First-principles data

compound	symmetry	theory	volume [Å³ per atom]	experiment
tetragonal rutile VO$_{2}$	-	GGA-PBE	10	volume = 9.77 Å³/atom (diffraction)
Ba$_{2}$FeIn$_{2}$O$_{6}$	C2/m	PBE+U	17	-